GaN (Fm-3m) (on the lattice of ScN) was studied in PET-OMAD-S (machine-learned potential), where its bulk modulus B0 equals 84 GPa. In experiments on GaN (rock salt, Fm-3m), the bulk modulus is 208 GPa (high-pressure phase, bulk sample, high-pressure X-ray diffraction).
Zn2NbVO7 (Ima2) was studied in PBE+U, where its maximum site-projected spin moment equals 0.000 μB.
LaAgW2O8 (C2/m) (-1% biaxial strain in the (001) plane) was studied in HSE06@PBE, where its calculated minimum direct band gap equals 4.884 eV.
GdGa3B4O12 (R32) was studied in PBE, where its average volume per atom equals 10.0 Å^3/atom.
Within SCAN, MgCd2PAs (P3m1) (+1.2% uniaxial strain along [11-20]) is found to have a calculated Eg of 0.36 eV.
Within rigid-ion Morse (force field), cubic SrTiO3 (Pm-3m) (at 3 GPa) is found to have an average volume per atom of 11.9 Å^3/atom. Measurements on SrTiO3 (Pm-3m) at ambient pressure find a volume of 11.91 Å³/atom (diffraction).
t-ZrO2 (-3.6% biaxial strain in the (001) plane) was studied in LDA (remark: without LO-TO splitting), where its highest optical phonon frequency at Γ equals 723 cm⁻¹. Experimentally, unstrained ZrO2 (tetragonal, P42/nmc) has a highest zone-centre phonon of 648 cm⁻¹ (powder, Raman spectroscopy).
Within SevenNet-0 (machine-learned potential), Fe3Ni (Pm-3m) (on the lattice of Fe3Pt) is found to have a c11 of 88.44 GPa, a c12 of 88.87 GPa and a c44 of 37.12 GPa.